DFT results

crystal & space group & case & method & V/N [Å^3/atom] & lab value \\
\hline
HfGe$_2$ & Cmcm, #63 & - & SevenNet-0 (machine-learned potential) & 18.2 & volume = 18.03 Å³/atom (diffraction) \\
CaCdSn & P$\bar{6}$2m, #189 & - & MACE-MPA-0 (machine-learned potential) & 26.6 & - \\
GeSi7 & P-43m & - & PW91 & 20.8 & - \\
Sn$_2$PtSe$_6$ & P$\bar{3}$m1, #164 & - & PBE+D3(BJ) & 23.4 & - \\
W2MoN3 & P-6m2 & +1% biaxial strain in the (0001) plane & PET-MAD-S 1.6 (machine-learned potential) & 10.2 & - \\
ScZn$_2$ & I4$_1$/amd, #141 & - & PET-OMat-S (machine-learned potential) & 17.3 & - \\
W$_4$S$_5$Se$_3$ & Pm, #6 & Pm-ordered, unlike-pair fraction 18% & GFN1-xTB (tight binding) & 17.7 & - \\
Ge$_3$Si$_3$N$_8$ & Pm, #6 & - & r²SCAN & 11.4 & - \\
InAlPSb & Pmm2, #25 & pressure: 0.5 GPa & GGA-PBEsol & 21.5 & - \\
Rb$_4$ZrSe$_4$ & P$\bar{4}$3m, #215 & (110) in-plane biaxial strain of -2% & GGA-PBEsol & 36.1 & - \\
Ti$_5$NiBSi$_2$ & Amm2, #38 & (001) in-plane biaxial strain of +2% & GGA-PBEsol & 13.8 & - \\
In3Ga2Sb5 & R3m & -0.75% biaxial strain in the (0001) plane & MACE-MPA-0 (machine-learned potential) & 33.2 & - \\
BaB$_{12}$Si & P4/mmm, #123 & - & SevenNet-l3i5 (machine-learned potential) & 10.6 & - \\
Ga$_8$P$_7$As & Cm, #8 & - & GFN1-xTB (tight binding) & 22.7 & - \\
Hg$_2$SeTe & R3m, #160 & - & LDA & 31.0 & - \\
AlAsO$_4$ & I$\bar{4}$, #82 & (001) in-plane biaxial strain of +1.6% & MACE-MPA-0+D3(BJ) (machine-learned potential) & 17.0 & unstrained AlAsO4 (P3121): volume = 13.68 Å³/atom (diffraction) \\